Computed values

PBEsol run on InAl2GaP2Bi2 in Amm2 finished: density of states N(E) averaged over approximately EF ± 0.4 eV = 0.106 states/eV per atom, VRH shear modulus G = 26.01 GPa, Young's modulus (Voigt–Reuss–Hill average) = 67.46 GPa, maximum phonon frequency at Γ (simulation cell) = 371.3 cm⁻¹, excess enthalpy over a mechanical mixture of Amm2 InGa3P2Bi2 and Amm2 InAl3P2Bi2 = 1.969 meV atom⁻¹, VRH Poisson's ratio = 0.297
PET-OMat-S (machine-learned potential) run on δ-AuSn finished: atomic volume = 23.9 A^3/atom [lab value: volume = 22.35 Å³/atom (diffraction)]
PBEsol run on MgZn3S2Se2 in R-3m, lattice fixed to that of MgCd3S2Se2 finished: lowest zone-centre optic mode frequency (negative when imaginary) = -95.32 cm⁻¹
HSE06+D3 run on C2F4 in P21/c, under an applied pressure of 3 GPa finished: calculated Eg^dir = 6.840 eV
LDA run on pyrophyllite dehydroxylate (Al2Si4O11) (remark: doubtful: it includes the strain energy of another functional's geometry) finished: E_form = -3.20 eV atom⁻¹
PBEsol run on HfAl2Mn3 in P4/mmm (remark: doubtful: it relaxed to a cell whose proportions differ from the given one's by over 8%) finished: atomic volume = 13.5 A^3/atom
PBEsol run on AgCdPO4 in I-4, lattice fixed to that of NaCdPO4 finished: calculated energy gap = 1.28 eV
PBEsol run on Nb3N in R-3c finished: E_form = -0.73 eV atom⁻¹
r2SCAN run on Ta3RuVN5 in P3m1 finished: density of states N(E) averaged over approximately EF ± 0.2 eV = 0.387 states/eV per atom
PBEsol run on Pt2Ge3SeTe4 in Imm2 finished: calculated energy gap = 0.00 eV
PBEsol+U run on Cs2VMnF6 in Fm-3m finished: VRH shear modulus G = 33.95 GPa, Young's modulus (Voigt–Reuss–Hill average) = 87.40 GPa, elastic stiffness c11 = 116.3 GPa, elastic stiffness c12 = 44.56 GPa, elastic stiffness c44 = 32.72 GPa, largest single-site spin moment (m_max) = 4.472 μ_B
HSE06 run on wurtzite ZnTe in P63mc finished: calculated energy gap = 2.26 eV [lab value: ZnTe (P63mc): band gap = 2.3 eV (nanostructure, micro-photoluminescence of single nanowires at room temperature)]
r2SCAN run on Ba3SrCo2Pd2N2 in Fmmm (remark: doubtful: the cell and its end members may not have kept one structure) finished: excess enthalpy over a mechanical mixture of P4/mmm Sr2CoPdN and P4/mmm Ba2CoPdN = 10.84 meV atom⁻¹
r²SCAN+rVV10 run on WSTe in R3m finished: atomic volume = 21.6 A^3/atom
r2SCAN run on PbSi3 in P-4m2 (remark: without LO-TO splitting) finished: ω_max(Γ) = 446 cm⁻¹
r2SCAN run on SrCaAu2P2 in Imm2 finished: D_calc = 7.337 g/cm³, ⟨dNN⟩ = 2.712 Å, lattice constant a = 4.304 Å, cell parameter along the b axis = 16.45 Å, lattice parameter c = 7.462 Å, mean bond length at the Sr site for 12-fold coordination = 3.237 Å
HSE06 run on delafossite LaCuO2 in R-3m, +2.4% biaxial strain in the (0001) plane, other dimensions held finished: lowest zone-centre optic mode frequency (negative when imaginary) = 105.9 cm⁻¹
r2SCAN run on Y3RuAl3Si2 in P-62m finished: density of states N(E) averaged over approximately EF ± 0.2 eV = 0.306 states/eV per atom
optB88-vdW run on gamma-TaNO finished: calculated Eg^dir = 2.564 eV [lab value: smallest direct gap = 2.59 eV (powder, optical)]
PBEsol+SOC run on RbAg3Se2 in P-3m1, on the lattice of CsAg3Se2 finished: calculated energy gap = 1.67 eV
M06-SX run on ReTiMo2Te8 in Pmm2 finished: net magnetic moment μ = 0.05 μB per atom
r2SCAN run on ScNi2Pb in Fm-3m (remark: without LO-TO splitting) finished: ω_max(Γ) = 223 cm⁻¹
MS0 run on Pt2InZn in Pmmm (remark: doubtful) finished: mean Fermi velocity ⟨vF⟩ = 9.676 10⁵ m/s
HSEsol run on Zr2Co2Ag in Immm finished: lowest zone-centre optic mode frequency (negative when imaginary) = 109.7 cm⁻¹